DFT results

Within PET-OMat-S (machine-learned potential), a Sc_{Ga}^{0} center in ScAl2GaO6 in R3, no. 146 (40-atom supercell, referenced to the pure elements) is found to have a formation energy of -4.07 eV.
Within PBE+U, a free-standing 2D crystal of MgMnZn2Cl8 is found to have a largest atomic spin magnetic moment of 4.616 μ_B.
zinc-blende CdS (110) in F-43m, no. 216 (4.1 Å thin film) was studied in HSEsol, where its valence band maximum below the vacuum level equals 6.69 eV. As measured, CdS (phase not stated) has an ionisation energy of 6.7 eV (single crystal, (110) face, 1x1 surface).
Within DFT-PBEsol, the (11-20) surface of MgCd3SSe3 in R3m (4.2 Å film) is found to have an avg. NN distance r_NN of 2.503 Å, a vertical distance between the film's topmost and bottommost nuclei of 2.689 Å and a shortest nearest-neighbor distance of 2.448 Å.
Pt3TeSSe4 (010) in Cm, no. 8 (7.6 Å thin film) was studied in DFT-PBEsol, where its specific surface energy equals 1.04 J/m2.
Within DFT-PBE, KF (001) in Fm-3m, no. 225 (16.0 Å thin film) (remark: doubtful: it includes the strain energy of another functional's geometry) is found to have a specific surface energy of 0.15 J/m2.
Ag in R-3m, no. 166 was studied in r2SCAN+D4, where its mean density of states in a window of roughly ±0.2 eV centred on E_F equals 0.263 states/eV per atom and its mean magnitude of the group velocity on the Fermi surface equals 14.01 10⁵ m/s.
An Ir_{Ru} center in RuNiAl2 in P4/mmm, no. 123 (1 out of 8) was studied in MACE-MPA-0 (machine-learned potential), where its ΔE_sub equals -0.62 eV.
A Vac_{Nb}^{0} center (site 5 of 5) in Nb5C2N3 in Cm, no. 8 (supercell size: 30 atoms) was studied in DFT-PBE, where its mean density of states in a window of roughly ±0.4 eV centred on E_F equals 0.417 states/eV per atom.
Gd2O2Se (101) in I4/mmm, no. 139 (3.6 Å thin film) was studied in DFT-PBEsol, where its specific surface energy equals 0.72 J/m2.
A Li_{i}^{0} center in B4NP3 in Pmm2, no. 25 (supercell size: 32 atoms) was studied in DFT-PBE, where its maximum atomic displacement in the host lattice equals 0.107 Å.
TlYS2 (11-20) in R-3m, no. 166 (7.9 Å thin film) was studied in HSE06@PBE, where its valence band maximum below the vacuum level equals 5.21 eV.
Within DFT-PBEsol, the (11-20) surface of MgZn3S2Se2 in P3m1 (5.9 Å film) is found to have a specific surface energy of 0.42 J/m2.
Within DFT-r2SCAN, a free-standing 2D crystal of BN is found to have an average in-plane Young's modulus of the sheet of 289.9 N/m.
Within DFT-r2SCAN, a Vac_{Zn}^{0} center in Mg2CdZnO4 in Pmm2, no. 25 (supercell size: 32 atoms) is found to have an average outward breathing displacement of the defect's nearest neighbours of 0.178 Å and a maximum atomic displacement in the host lattice of 0.262 Å.
Within DFT-PBEsol, chalcostibite CuSbS2 in Pnma, no. 62 is found to have a calculated largest energy gap near the Fermi level of 0.624 eV and a calculated gap between the highest occupied and lowest unoccupied levels of 0.624 eV. When CuSbS2 (Pnma) is measured, the band gap is 1.4 eV (powder, diffuse reflectance).